wurtzite aluminum phosphide was studied in HSE06 hybrid DFT, where its computed electronic band gap equals 2.68 eV. Experimentally, AlP (sphalerite, F-43m) has a band gap of 2.5 eV (298 K). Ni8Ge3Si5 (Pm) (-2.25% biaxial strain in the (001) plane) was studied in DFT (PBEsol), where its longest center-to-vertex distance in the Si coordination polyhedron equals 2.667 Å and its ε_zz (z normal to the (001) plane) equals 2.472 %. Within PBE+U, Rb2B2VO6 (R-3m, No. 166) is found to have a computed E_CBM − E_VBM over the mesh k-points only (may exceed the true E_g, taken as 0 if below 0.1 eV) of 1.36 eV. Ru5Co (P-6m2, No. 187) was studied in SevenNet-0 (machine-learned potential), where its volume per atom equals 13.4 Å³/atom. Sr2HfSnO6 (I4/m, No. 87) was studied in DFT (PBEsol), where its electron effective mass m* equals 0.37 m₀. PtNi (R-3m) was studied in PET-OMat-S (machine-learned potential), where its volume per atom equals 13.5 Å³/atom. niobium oxytrichloride (P-42_1m, No. 113) was studied in r²SCAN+D3(BJ) (remark: doubtful), where its harmonic average of the effective mass of holes over crystal directions equals 2.793 m₀. RhAsF (P3m1, No. 156) (at 2 GPa) was studied in DFT-LDA, where its electronic density of states near the Fermi level (within about 0.2 eV) equals 0.832 states/eV per atom and its average Fermi velocity equals 2.457 10⁵ m/s. Within HSE06 hybrid DFT, boron nitride (P-6m2, No. 187) is found to have a computed minimum vertical band gap of 5.762 eV. As measured, BN (hexagonal (h-BN), P63/mmc) has a smallest direct gap of 6.45 eV (film, doped, 300 K, photocurrent excitation spectroscopy). Ag3LiS2 (Ibam) was studied in DFT-LDA, where its electron effective mass m* equals 0.29 m₀. Within GFN1-xTB (tight binding), In6AlP4As3 (R3m) (+1% uniaxial strain along [0001]) is found to have a volume per atom of 26.3 Å³/atom. ordered Hf0.5Ti0.5S2 (P-3m1, No. 164) (+1.2% uniaxial strain along [0001]) was studied in optB88-vdW, where its frequency of the lowest Γ-point optical mode (negative values denote imaginary frequencies) equals -67.60 cm-1. Within DFT (PBE), ZrCu (P4/nmm, No. 129) is found to have an electronic density of states near the Fermi level (within about 0.2 eV) of 0.604 states/eV per atom and an average Fermi velocity of 4.819 10⁵ m/s. dihafnium sulfide (P6_3/mmc, No. 194) was studied in PET-MAD-S 1.6 (machine-learned potential), where its volume per atom equals 19.4 Å³/atom. Within PET-OMat-S (machine-learned potential), Cs4PdNiBi4 (C2/m) is found to have a compression modulus of 12 GPa. Within SevenNet-0 (machine-learned potential), La2YLuO6 (Pm, No. 6) (remark: without LO-TO splitting) is found to have a maximum zone-center phonon frequency (no LO-TO splitting) of 520 cm-1. ZnMnSeTe (R-3m, No. 166) (spins ferromagnetic) was studied in DFT (PBEsol) (remark: doubtful), where its volume per atom equals 20.9 Å³/atom. Within DFT (PBEsol), CrBiMoSb3 (Pm, No. 6) (+1.2% uniaxial strain along [100]) is found to have a net magnetization of 0.52 μ_B/atom. Li2VSe2 (Fmm2, No. 42) (+2% biaxial strain in the (001) plane, other dimensions held) was studied in DFT (PBEsol), where its electronic density of states near the Fermi level (within about 0.2 eV) equals 0.538 states/eV per atom, its spin polarisation of the electronic states near the Fermi level equals 96.57 %, its maximum site-projected spin moment equals 2.432 μB and its half-trace of the in-plane stress tensor (compression negative) equals 1.700 GPa. Pt3PdGe2Si2 (Pm, No. 6) was studied in DFT (PBEsol), where its volume per atom equals 15.4 Å³/atom. VSnS4 (Cmmm, No. 65) was studied in SevenNet-0 (machine-learned potential), where its volume per atom equals 21.1 Å³/atom. AlB2-type vanadium diboride (-3% biaxial strain in the (0001) plane) was studied in DFT (PBE), where its lattice parameter a equals 2.907 Å, its unit-cell edge length c equals 3.080 Å, its density equals 5.346 g cm⁻³, its average nearest-neighbor distance ⟨d_NN⟩ equals 1.878 Å, its shortest bond length from B to its first coordination sphere equals 1.678 Å and its longest center-to-vertex distance in the B coordination polyhedron equals 1.678 Å. Measurements on unstrained VB2 (P6/mmm) find a = 2.998 Å and a density of 5.05 g/cm³. InGa2Al3P6 (Pm) was studied in DFT (PBEsol), where its static dielectric constant ε_0 equals 11.8. Within DFT (PBE), Sc2AlN3 (C2/m, No. 12) is found to have an electron effective mass m* of 0.28 m₀. Within GW (G0W0 from PBEsol), 3R-MoSe2 (R3m) is found to have a computed electronic band gap of 1.20 eV. Experiment gives MoSe2 (3-layer polytype, R3m) an optical gap of 1.4 eV (nanostructure, 2 layers, 4 K, photoluminescence). Hg2SbBr (P3m1) was studied in MACE-MPA-0 (machine-learned potential), where its elastic modulus C11 equals 18.33 GPa, its elastic modulus C12 equals 44.39 GPa, its elastic modulus C13 equals 27.96 GPa, its elastic modulus C33 equals 54.50 GPa and its elastic modulus C44 equals -6.05 GPa. Within DFT-LDA, SbVC2 (P6_3mc, No. 186) is found to have an electronic density of states near the Fermi level (within about 0.2 eV) of 0.559 states/eV per atom. Within MACE-MPA-0+D3(BJ) (machine-learned potential), aktashite (Cu6Hg3As4S12) (+3% uniaxial strain along [0001]) is found to have a volume per atom of 20.4 Å³/atom. Measurements on unstrained Cu6Hg3As4S12 (R3) find a volume of 20.31 Å³/atom (diffraction). Within MS2, Hf2ZrNbN4 (Cmmm, No. 65) is found to have an electronic density of states near the Fermi level (within about 0.2 eV) of 0.366 states/eV per atom. Within PET-OMat-S (machine-learned potential), MoPdGe2 (P2_1, No. 4) is found to have a volume per atom of 15.7 Å³/atom. RuNiAl2 (P4/mmm) was studied in DFT (PBE), where its compression modulus equals 177 GPa. TiTaMoSi6 (P2, No. 3) was studied in SevenNet-l3i5 (machine-learned potential), where its volume per atom equals 14.1 Å³/atom.